crystal, symmetry, system, observed, theory, remark, result
tetragonal Pt2PdAu9, P4/mmm, "Zn_{Au} defect (site 2 of 4), 1/18 substitution", -, BEEF-vdW, doubtful: it includes the strain energy of another functional's geometry, substitution energy -1.01 eV
rhombohedral LaFe, R-3m, -, -, HSEsol, doubtful: the result may owe much to the strain of another method's geometry, largest spin moment on one atom 2.784 μB
(100) monoclinic ordered Sn0.2Ge0.4Si0.4 surface, C2/m, H-capped slab of thickness 10.1 Å, -, PBEsol, -, electron affinity 3.87 eV
TaCoNi2, -, "(100)-oriented film, roughly 7 Å in thickness, outermost Co sites occupied by Fe", -, r²SCAN, doubtful, work function 4.60 eV
trigonal NaHf2N3, P-3m1, "Sr_{Na} defect, 1/4 substitution", -, PBEsol, -, calculated widest gap near the Fermi level 1.238 eV; calculated gap between filled and empty levels 0.000 eV
rhombohedral Hf3Pd4, R-3, "Mn_{Hf} defect, 1/12 substitution", -, PBEsol, -, spin polarisation near the Fermi level -1.55 %
orthorhombic ordered ZnSe0.4Te0.6, Imm2, -, -, PBEsol, -, volume 25.5 Å³ per atom
sodalite-type Cd4Al6O12S, -, -, -, GW (G₀W₀@r²SCAN), -, calculated widest gap near the Fermi level 4.942 eV; calculated gap between filled and empty levels 4.942 eV
tetragonal Sr5Au2O8, I4/mmm, -, Sr5Au2O8 (F222): volume = 14.97 Å³/atom (diffraction), r²SCAN, -, volume 15.1 Å³ per atom
cubic LiZrRhPb, F-43m, "Va_{Zr}⁰ defect, supercell size: 32 atoms", -, r²SCAN, -, mean outward shift of the defect site's first shell of neighbours -0.487 Å; largest shift of a host atom 1.054 Å
monoclinic Y6PSe3S2, C2/m, -, -, HISS, -, calculated band gap 0.00 eV
(010) monoclinic Sr2CaIn2As4 surface, C2/m, 8.5-Å-thick slab, -, PBEsol, doubtful: the gap is so narrow that the bands may be crossed or inverted, calculated band gap 0.12 eV
MgCd2Hg4Te7, Cm, "Se substituting for Te (next to 3 Cd and 1 Hg), 1 in 21", -, PET-MAD-S 1.6 (machine-learned potential), -, substitution energy -0.23 eV
(100) orthorhombic InTeS surface, Cmcm, 7.8-Å-thick slab, -, mBEEF, doubtful: it includes the strain energy of another functional's geometry, surface energy 0.51 J/m²
orthorhombic Zr5TiZn6, Cmmm, -, -, PBEsol, -, volume 17.4 Å³ per atom
Hf4NbMoN6, Amm2, -, -, PBEsol, -, density of states within about 0.4 eV of the Fermi level 0.335 states/eV per atom
orthorhombic ordered Ga0.25Al0.75P0.5As0.5, Amm2, "Va_{As}⁰ defect, supercell size: 32 atoms", -, r²SCAN, -, calculated widest gap near the Fermi level 0.564 eV; calculated gap between filled and empty levels 0.107 eV
orthorhombic SiSSe, Cmmm, "As_{Se} defect, 1/16 substitution", -, PBEsol+D3(BJ), -, net spin moment of the cell 1 μB; largest spin moment on one atom 0.657 μB
AlAsO4, Cmmm, "(100) surface, 9.0 Å film", -, r²SCAN, -, mean distance to the nearest neighbour 1.794 Å; distance between the film's outermost nuclei 8.372 Å; shortest distance between two atoms 1.727 Å
Cu2C3S3, P-1, "Sn substituting for S (site 2 of 3), 1 in 12", -, r²SCAN, -, density of states within about 0.4 eV of the Fermi level 0.234 states/eV per atom
Hf2VS4Te2, C2/m, -, -, PBEsol+SOC, -, "largest spin moment on one atom 1.459 μB; largest orbital moment on one atom, in size 0.035 μB"
Mg2FeGa3, P63/mmc, -, -, r²SCAN, -, density of states within about 0.4 eV of the Fermi level 0.353 states/eV per atom; spin polarisation near the Fermi level -30.38 %; largest spin moment on one atom 2.275 μB
(100) tetragonal Zr4NbN4 surface, I4/m, 7.1-Å-thick slab, -, vdW-DF3-opt1, -, work function 2.82 eV
orthorhombic Ru5Ir6Co, Immm, -, -, PET-OMat-S (machine-learned potential), -, shear modulus (Hill average) 203.0 GPa; Young's modulus (Hill average) 496.7 GPa; Poisson's ratio (Hill average) 0.224; longitudinal speed of sound in a polycrystal 5.775 km/s; transverse speed of sound in a polycrystal 3.446 km/s; elastic Debye temperature 472.2 K